WMo3S3Te5 (#6), -1.6% biaxial strain in the (001) plane | HSE06@PBE | calculated energy gap 1.22 eV
lanthanum ruthenium gallium oxide La2RuGaO6 (#123), at 3 GPa | DFT (PBEsol) | lattice parameter a 3.865 Å | lattice constant c 7.801 Å | crystallographic density Dx 7.759 g/cm^3 | mean distance to the closest neighbouring atom 2.087 Å | average distance from the Ga site to its 6 nearest neighbors 1.927 Å
VGe2Sb (#160), -1.6% biaxial strain in the (0001) plane | DFT (PBE) | electronic DOS in a window of about ±0.2 eV centered on the Fermi energy 0.763 states/eV per atom | average vF 2.588 10⁵ m/s
indium gallium aluminum antimonide InGaAlSb3 (#44), +4.5% shear strain between [010] and [100] | PET-OMat-S (machine-learned potential) (remark: without LO-TO splitting) | top zone-centre optical mode 304 cm⁻¹
Al2AsSb (#156), +1% uniaxial strain along [1-100] | DFT-LDA | softest optical mode frequency at q = 0 (negative if unstable) 40.18 cm⁻¹
molybdenum tungsten sulfide Mo3WS8 (#25), +1.6% biaxial strain in the (010) plane | GFN1-xTB (tight binding) (remark: doubtful: it relaxed to a cell whose proportions differ from the given one's by over 8%) | calculated minimum direct energy gap 1.075 eV
Hf3ZrO8 (P-42m) | SevenNet-l3i5 (machine-learned potential) | cell volume per atom 11.4 Å^3/atom
1T-PtSe2, -2% uniaxial strain along [0001] | DFT-LDA | cell volume per atom 18.9 Å^3/atom [lab value: unstrained PtSe2 (P-3m1): volume = 20.18 Å³/atom (diffraction)]
SiGe (#25), +3% biaxial strain in the (001) plane, other dimensions held | r2SCAN meta-GGA | E_strained − E_unstrained 22.87 meV atom⁻¹ | average in-plane stress (tensile positive) 5.269 GPa
InAl2 intermetallic (#139), at 8 GPa | DFT (PBEsol) | softest optical mode frequency at q = 0 (negative if unstable) 76.56 cm⁻¹
GaAlNAs (#17) | DFT (PBE) | crystallographic density Dx 4.648 g/cm^3 | mean distance to the closest neighbouring atom 2.116 Å
AuIn (P4/mmm), +2% uniaxial strain along [001] | revPBE+D3(BJ) (remark: without LO-TO splitting) | top zone-centre optical mode 108 cm⁻¹
HfMn (Pm-3m) | MACE-MPA-0 (machine-learned potential) | G_VRH 76.79 GPa | VRH Young's modulus 191.8 GPa | elastic stiffness c11 236.6 GPa | elastic stiffness c12 72.48 GPa | elastic stiffness c44 73.48 GPa | Voigt-Reuss-Hill Poisson ratio ν_VRH 0.249
titanium nickel phosphide Ti4Ni3P8 (#115) | DFT (PBE) | cell volume per atom 13.6 Å^3/atom
HfNbCN (#156) | DFT (PBEsol) | crystallographic density Dx 10.71 g/cm^3 | mean distance to the closest neighbouring atom 2.254 Å | lattice parameter a 3.051 Å | lattice constant c 5.720 Å | average distance from the Nb site to its 6 nearest neighbors 2.246 Å
lead titanium tin sulfide PbTi2SnS6 (#123) | DFT (PBE) | cell volume per atom 21.6 Å^3/atom
manganese platinum antimonide MnPtSb (#216) | r2SCAN meta-GGA | electronic DOS in a window of about ±0.2 eV centered on the Fermi energy 0.302 states/eV per atom | average vF 8.129 10⁵ m/s | spin polarization near the Fermi level 42.22 % | largest local magnetic moment (spin contribution) 4.121 μB [lab value: ordered moment = 4.02 μB (for Mn, the spin part alone, by x-ray magnetic circular dichroism)]
hafnium rhodium silicide HfRhSi (#189) | r2SCAN meta-GGA | crystallographic density Dx 11.01 g/cm^3 | mean distance to the closest neighbouring atom 2.562 Å | lattice parameter a 6.444 Å | lattice constant c 3.896 Å | average distance from the Si site to its 9 nearest neighbors 2.630 Å
Ti3C2Ta (P63/mmc) | DFT (PBEsol) | softest optical mode frequency at q = 0 (negative if unstable) 19.68 cm⁻¹
Nb4CN3 (Amm2), P-6m2 order | DFT-LDA | electronic DOS in a window of about ±0.4 eV centered on the Fermi energy 0.340 states/eV per atom | configurational energy (Cmm2 ordering taken as zero) -0.992 meV atom⁻¹
Ge3Si (#187), +2% uniaxial strain along [0001], other dimensions held | GFN1-xTB (tight binding) | softest optical mode frequency at q = 0 (negative if unstable) 45.08 cm⁻¹
Ti2Si3C5 (#156), +0.8% uniaxial strain along [1-100] | DFT-LDA | calculated minimum direct energy gap 1.096 eV
alpha-CsPbI3 | DFT (PBE) | cell volume per atom 52.8 Å^3/atom [lab value: CsPbI3 (Pnma): volume = 44.51 Å³/atom (295 K, diffraction)]
C15 CaPd2 (#227) | r2SCAN+rVV10 | cell volume per atom 18.6 Å^3/atom
alpha-quartz GeO2 (#152) | DFT-LDA | cell volume per atom 12.4 Å^3/atom [lab value: volume = 13.54 Å³/atom (298 K, diffraction)]
scandium yttrium nitride ScYN2 (#12), on the lattice of ScInN2 | DFT (PBE) | electronic DOS in a window of about ±0.4 eV centered on the Fermi energy 0.044 states/eV per atom
hafnium platinum silicide Hf4PtSi3 (#6), +3% biaxial strain in the (001) plane | DFT (PBE) | cell volume per atom 18.5 Å^3/atom
wurtzite GaP (#186) | HSEsol | calculated minimum direct energy gap 2.015 eV [lab value: GaP (P63mc): band gap = 2.19 eV (nanostructure, film, 10 K, photoluminescence excitation)]
RuNiCu intermetallic (#107) | DFT (PBEsol) | cell volume per atom 11.8 Å^3/atom
CoPd3Ni2 intermetallic (#38), +1% biaxial strain in the (001) plane | EAM (force field) | E_strained − E_unstrained 1.778 meV atom⁻¹ | average in-plane stress (tensile positive) 2.143 GPa
Al2O3 (C2/m), on the lattice of Ga2O3 | HSEsol | calculated minimum direct energy gap 5.235 eV [lab value: unstrained Al2O3 (α, R-3c): band gap = 8.8 eV (300 K)]
tin platinum sulfide SnPtS4 (#12), -1.5% biaxial strain in the (001) plane | DFT-LDA (remark: doubtful) | hole conductivity effective mass (directional harmonic mean) 0.540 m_e